DFT results

With r²SCAN+rVV10, we obtain for CaAsSe₃ (P2₁/c) a mean Bader charge (Ca) of 1.54 e, a mean Bader charge (As) of 0.48 e and a mean Bader charge (Se) of -0.67 e.
With r2SCAN, we obtain for CaMnCoC₂ (I4̄m2) an absorption of a small sphere in water (400 to 700 nm) of 19 μm²/μm³ and an absorption of a small sphere in water (700 to 1350 nm) of 7.9 μm²/μm³.
With r²SCAN shifted to the HSE06 gap, we obtain for α-Li₄Zn(PO₄)₂ an onset of direct absorption at 1 per μm of 7.40 eV, a calculated onset above band gap of 0.57 eV, an onset of direct absorption at 10 per μm of 8.05 eV, a direct absorption at 589 nm of 0.00 per μm and an efficiency of an ideal solar cell 0.5 μm thick by direct absorption of 0.0 %.
With r2SCAN, we obtain for NaVTeO5 (P21/c) a mean electron mass of 3.90 m_e.
Calculations on CsHgAl2I8 (P-3) with r²SCAN+rVV10 yield a distance to the next valence band of its spin of 1.31 eV.
With r2SCAN, we obtain for ordered Hf₀.₅Ti₀.₅O₂ (Cmmm) a gap slope with pressure of 12.8 meV/GPa, a calculated gap slope with log volume of -2.92 eV, a calculated least direct gap slope with log volume of -3.15 eV and a hydrostatic bulk modulus of 229 GPa. As measured, Hf0.5Ti0.5O2 (columbite-type (alpha-PbO2), disordered cations, Pbcn) has a bulk modulus of 147 GPa (ceramic, 300 K, high-pressure x-ray diffraction).
Calculations on Sr2MnPt3Sb4 (P-4m2) with r2SCAN yield a states at Fermi level with spin-orbit coupling of 0.31 per eV per atom.
With r2SCAN, we obtain for TlCuF3 (I4/mcm) a nearest neighbours (Cu–F) of 1.88 Å and a nearest neighbours (Tl–F) of 2.91 Å.
Calculations on Ti4SiPN2 (P-6m2) with r2SCAN yield a unscreened plasma energy of free electrons of 3.89 eV, a least unscreened plasma energy over polarisations of 2.85 eV, a lowest plasmon of 16.39 eV, a plasmonic quality −ε1/ε2 at 633 nm of 0.07, a sunlight absorbed by an opaque piece of 40 % and a daylight through a 10 nm film of 19 %.
With r²SCAN+U, we obtain for RbKUBr6 (P-31c) a sizes of spin moments (with spin-orbit coupling, U) of 1.85 μB and a net spin moment (with spin-orbit coupling) of 1.90 μB per formula unit.
With r2SCAN, we obtain for Y4NiSb (P21/m) an energy of formation of -0.56 eV/atom.
With r2SCAN, we obtain for Y₃Cu₂ (Cmmm) a permittivity at 633 nm (ε1) of -5.4 and a permittivity at 633 nm (ε2) of 13.
With r2SCAN, we obtain for Pd2Pt (I4/mmm) a net moment of 0.43 μB/atom.
Calculations on Zr₂NbPt (Ama2) with r2SCAN yield a permittivity at 633 nm (ε1) of -13 and a permittivity at 633 nm (ε2) of 31.
Calculations on CrFe₃Al₂ (Cmmm) with r2SCAN yield an elastic constant (C44) of 112 GPa, an elastic constant (C55) of 112 GPa and an elastic constant (C66) of 47.9 GPa.
Calculations on CaHfS₃ (Pnma) with r2SCAN yield a gap slope with pressure of -12.0 meV/GPa, a calculated gap slope with log volume of 0.93 eV, a calculated least direct gap slope with log volume of 0.93 eV and a hydrostatic bulk modulus of 77.0 GPa.
Calculations on YZr2RhPt2Zn3 (Amm2) with r2SCAN yield an interband ε2 (0.5 eV) of 89, an interband ε2 (0.75 eV) of 49, an interband ε2 (1 eV) of 37, an interband ε2 (1.25 eV) of 21, an interband ε2 (1.5 eV) of 17 and an interband ε2 (2 eV) of 18.
With r2SCAN, we obtain for TaMoCo (Ima2) a nearest neighbours (Co–Co) of 2.43 Å, a nearest neighbours (Mo–Co) of 2.56 Å and a nearest neighbours (Ta–Co) of 2.56 Å.
With r2SCAN, we obtain for Zn2As2O7 (C2/c) a r2SCAN gap without the coupling of 2.82 eV.
Calculations on C₆H₂₁Cl₃N₂ (P2₁) with r²SCAN+rVV10 yield a mean Bader basin volume (C) of 9.3 Å³, a mean Bader basin volume (H) of 5.7 Å³, a mean Bader basin volume (N) of 8.9 Å³ and a mean Bader basin volume (Cl) of 34.4 Å³.
Calculations on Sr₃BiMn₂Ti₂O₁₂ (C2/m) with HSE06 yield a calculated band gap of 1.88 eV.
Calculations on BaTc2O8 (C2/m) with r²SCAN shifted to the HSE06 gap yield a refractive index at 589 nm (along b) of 2.07, a refractive index at 589 nm (at 13° from a) of 2.10 and a refractive index at 589 nm (at 18° from c) of 2.12.
Calculations on Y2CuInTe4 (Cmcm) with r²SCAN+rVV10 yield a field gradient Vzz (Y) of -0.32 ×10²¹ V/m², a field gradient's asymmetry (Y) of 0.11, a field gradient Vzz (Cu) of 2.17 ×10²¹ V/m², a field gradient's asymmetry (Cu) of 0.78, a quadrupole coupling size (Cu) of 11.6 MHz and a highest NQR line (Cu) of 6.35 MHz.
Calculations on CsSrMoF₆ (Imma) with r²SCAN+U yield a volume of 18.8 Å³/atom.
Calculations on ZrVTe₄ (C2/m) with r²SCAN+rVV10 yield a states at Fermi level with spin-orbit coupling of 0.40 per eV per atom.
With r²SCAN+rVV10, we obtain for C₁₆H₁₃ClINO (P1̄) a nearest neighbours (C–H) of 1.08 Å, a nearest neighbours (C–O) of 1.23 Å, a nearest neighbours (C–C) of 1.35 Å, a nearest neighbours (C–N) of 1.37 Å, a nearest neighbours (C–Cl) of 1.73 Å and a nearest neighbours (C–I) of 2.09 Å.
Calculations on alpha-Mn₂V₂O₇ with HSE06 yield a calculated band gap of 2.17 eV. When Mn2V2O7 (beta, monoclinic thortveitite-like, C2/m) is measured, the band gap is 1.75 eV (powder, UV-vis diffuse reflectance).
With r2SCAN, we obtain for LaAgAl₂Si (I4mm) a wavelength (dip in reflectance) of 520 nm and a reflectance (dip in reflectance) of 51 %.
Calculations on Sr₂NiPtAl₄ (Amm2) with r2SCAN yield a field gradient Vzz (Ni) of 1.88 ×10²¹ V/m², a field gradient's asymmetry (Ni) of 0.99, a quadrupole coupling size (Ni) of 7.35 MHz and a highest NQR line (Ni) of 4.24 MHz.
With r2SCAN, we obtain for LaAuSn₂ (P2₁/m) a mean Bader charge (La) of 1.55 e, a mean Bader charge (Au) of -1.13 e and a mean Bader charge (Sn) of -0.21 e.
Calculations on CsCaIrCl₆ (P312) with r²SCAN+rVV10 yield a nearest neighbours (Ir–Cl) of 2.36 Å, a nearest neighbours (Ca–Cl) of 2.71 Å and a nearest neighbours (Cs–Cl) of 3.41 Å.
With r²SCAN+rVV10, we obtain for C₁₂H₈N₂O₄Zn (Fdd2) an elastic constant (C11) of 53.5 GPa, an elastic constant (C12) of 6.6 GPa, an elastic constant (C13) of 24.7 GPa, an elastic constant (C22) of 19.0 GPa, an elastic constant (C23) of 8.1 GPa and an elastic constant (C33) of 20.3 GPa.